Calculated properties

## ScBr (R-3m)
r2SCAN+D4 results
formation energy from the elements: -1.3 eV/atom

## ScVB4 (P6/mmm)
r2SCAN results
calculated density: 4.39 g/cm^3
E_hull (compound itself excluded from the hull): -32 meV atom⁻¹
E_coh per atom: 6.46 eV/atom
electronic density of states at the Fermi level N(EF): 0.21 per eV per atom

## (111) Y16Zn7CrS32 surface (P-43m)
r2SCAN results
surface energy per unit area: 0.7 J m⁻²

## CdIn4As4S (R3m)
r2SCAN results
formation energy from the elements: -0.5 eV/atom

## CaO
HSE06 with spin-orbit coupling where it matters, over all directions results
conduction-band effective mass: 0.55 m₀
lab value: CaO (phase not stated): electron mass 0.68 m_e (700 to 800 K, polaron, Hall mobility)

## Ta2AuAl3 (P63/mmc)
r2SCAN results
shear modulus: 112 GPa
Young's modulus E: 277 GPa

## Cd2AlSbTe2 (P3m1)
r2SCAN+rVV10 results
V/N: 33 A^3/atom

## (11-21) C40 TaGe2 surface
r2SCAN results
r2SCAN molecular adsorption energy of N2: -0.97 eV

## YBO3 (Cmcm)
PBEsol ΔSCF, scaled to measurement results
est. first 4f-to-5d transition energy of Ce(III) in absorption: 3.47 eV

## BaSrNiWO6 (P4/nmm)
r2SCAN+U results
shear modulus: 80 GPa
Young's modulus E: 203 GPa

## CaMgZn (Amm2)
r2SCAN results
bulk modulus B0: 38 GPa

## Ti4MnRu3 (P4/mmm)
r2SCAN results
formation energy from the elements: -0.7 eV/atom